PtOs₂Re₂ [P6₃/mmc] / r²SCAN / volume 14.5 Å³/atom
Ti4Ni4Be2Si5 [I4/mmm] / r²SCAN / volume 12.3 Å³/atom
IrMgSr₂O₆ [I4/m] / r2SCAN+rVV10 / volume 12.1 Å³/atom
SiO₂ [I4̄3m] / r²SCAN / volume 18.8 Å³/atom [lab value: SiO2 (P3121): volume = 12.56 Å³/atom (diffraction)]
Mn₃NiLa₄O₁₂ [R3̄] / r2SCAN+rVV10 / volume 11.6 Å³/atom
Sc2Bi [I4/mmm] / r²SCAN / volume 24.9 Å³/atom
Os₃Re₂Ta₁₁Se₂ [P4mm] / r2SCAN+rVV10 / volume 17.2 Å³/atom
V₅C₂N₃ [I4/mmm], NSP calculation / r²SCAN / volume 8.7 Å³/atom
Pb₂IrBa₅ [Fmmm] / r²SCAN / volume 40.5 Å³/atom
NbCsCl₆ [C2/c] / HSEsol / volume 29.3 Å³/atom
Ag₃Rb₃Sb₂ [R3̄m] / r²SCAN / volume 34.0 Å³/atom
AgSbTe₂ [Fd3̄m] / r2SCAN+rVV10 / volume 27.8 Å³/atom [lab value: AgSbTe2 (P4/mmm): volume = 27.91 Å³/atom (293 K, diffraction)]
V₂BeSiO₈ [P4̄] / r²SCAN / volume 17.2 Å³/atom
Re₂W₂Na₂O₁₃ [I4/mmm] / r²SCAN / volume 12.3 Å³/atom
RbCsTe [Pnma] / r²SCAN / volume 50.6 Å³/atom
FeKCs₂F₆ double perovskite / r²SCAN / volume 18.5 Å³/atom
BiTi₆Sb [R3̄] / GGA-PBE / volume 18.3 Å³/atom
Cr₃O₄ [I4₁/amd] / r2SCAN+U / volume 10.4 Å³/atom
Fe₂Rb₃S₄ [P2₁/m] / r²SCAN / volume 28.1 Å³/atom
Mn₂NaAs₂ [P4mm] / r²SCAN / volume 23.6 Å³/atom
Sc₃Ge [Pm3̄m] / GGA-PBE / volume 20.8 Å³/atom
Rb3NbSe4 [P-421c] / GGA-PBE / volume 38.0 Å³/atom
NH₄Br phase IV / r2SCAN+rVV10 / volume 10.6 Å³/atom [lab value: volume = 10.67 Å³/atom (diffraction)]
WNiLi₄O₆ [C2] / GGA-PBE / volume 9.0 Å³/atom